arsenic(III) sulfide (As2S3) (space group C2/m) | r2SCAN+D3(BJ) | average distance from the S site to the atoms in its nearest-neighbour shell: 2.615 angstrom
AlGa2O6Sc (space group R3) | GW (G₀W₀@PBE) | calculated minimum direct band gap: 5.988 eV
Ti2HfCN2 (space group I4/mmm), -4.5% uniaxial strain along [001] | MACE-MPA-0 (machine-learned potential) | energy relative to the unstrained structure: 41.56 meV per atom | uniaxial stress (tension positive): -29.79 GPa
Zn4Se2STe (space group Pm), -0.75% biaxial strain in the (010) plane | DFT-PBEsol | longest S–X distance (X = first-shell neighbor): 2.380 angstrom | out-of-plane strain normal to (010): 0.575 %
cotunnite (lead(II) chloride), +0.75% biaxial strain parallel to (010) | DFT-PBEsol (remark: doubtful) | average electron effective mass: 0.58 m_e
CsF5Pd2 (space group Imma), +1.5% biaxial strain parallel to (001) | DFT-PBE | cell parameter a: 6.472 angstrom | b-axis lattice constant: 8.219 angstrom | lattice parameter c: 11.21 angstrom | density: 4.909 g/cm^3 | average nearest-neighbor distance: 2.210 angstrom | minimum first-shell distance around Cs: 3.160 angstrom [experimental value: CsF5Pd2 (Imma): a = 6.473, b = 7.853, c = 10.718 Å (diffraction, on the paper's own axes)]
bixbyite aluminum oxide | AM05 | calculated minimum direct band gap: 5.189 eV [experimental value: Al2O3 (α, R-3c): band gap = 8.7 eV (single crystal)]
PbSbS2Br (space group C2/m), +2% uniaxial strain along [100] | SevenNet-l3i5 (machine-learned potential) | energy relative to the unstrained structure: 1.038 meV per atom | uniaxial stress (tension positive): 0.545 GPa
O3PdPt3Te (space group Pm) | MACE-MPA-0 (machine-learned potential) (remark: doubtful: it relaxed to a cell whose proportions differ from the given one's by over 8%) | modulus of rigidity (Hill average): 17.12 GPa | polycrystalline Young's modulus (Hill): 47.55 GPa
Al6SSe5 (space group Cm) | r2SCAN+D3(BJ) | avg. NN distance at the Al site (4 neighbors): 2.457 angstrom
O6Pb2SnTi (space group P4/mmm), at 3 GPa | PET-MAD-S 1.6+D3(BJ) (machine-learned potential) | mean atomic volume: 13 A^3/atom
diplatinum silicide (Pt2Si) (space group I4/mmm), +1.5% [001] uniaxial strain, lateral dimensions fixed | CHGNet 0.3.0 (machine-learned potential) | lowest optical phonon frequency at Γ (imaginary shown as negative): 69.44 cm⁻¹
luzonite AlGa3As4 (space group P-43m) | HSEsol | calculated minimum direct band gap: 1.291 eV [experimental value: Ga0.75Al0.25As (alloy, F-43m): band gap = 1.81 eV (film, 300 K, direct, reflectivity)]
Lu8Te (space group P-62m) | DFT-PBE | mean atomic volume: 29 A^3/atom [experimental value: volume = 28.74 Å³/atom (diffraction)]
Hf2Se8SiZr (space group Amm2) | PBE+D3(BJ) | mean atomic volume: 25 A^3/atom
6H-SiC (space group P63mc), started as P63mc (form 2) | GFN1-xTB (tight binding) | relative energy E_rel (reference: P3m1 structure): -2.83 meV per atom
O6Sn5Zn (space group Pmm2), under uniaxial strain of +2% in the [010] direction | HSE06@PBE | calculated Eg: 0.7 eV
BaO6PbSn2 (space group Amm2), -3% biaxial strain parallel to (100) | DFT-r2SCAN | energy relative to the unstrained structure: 27.96 meV per atom | direction-averaged in-plane stress σip (positive for tension): -11.06 GPa
AsNbO6Pb2 (space group Amm2), at the lattice parameters of Pb2SbNbO6 | DFT-PBE (remark: doubtful) | hole conductivity effective mass (directional harmonic mean): 0.912 m_e
Cl2Cu2Mg3O4 (space group I4/mmm) | r2SCAN+D3(BJ) | near-Fermi-level density of states (DOS, window half-width ≈ 0.4 eV): 0.138 states/eV per atom
Ga3AlIn2N6 (space group P31m), -1.5% uniaxial strain along [1-100] | DFT-r2SCAN | hole conductivity effective mass (directional harmonic mean): 0.436 m_e | energy relative to the unstrained structure: 2.204 meV per atom | uniaxial stress (tension positive): -3.793 GPa
MgNb2O6Sr (space group P4/mmm) | DFT (LDA) | mean atomic volume: 12 A^3/atom
Fe3AsO7 (space group R3m), no spin | DFT-PBE (remark: doubtful) | energy relative to the ferromagnetically initialized state: 549.9 meV per Fe atom
AsBi2ClY2 (space group P3m1) | r2SCAN+rVV10 | formation enthalpy: -0.8 eV/atom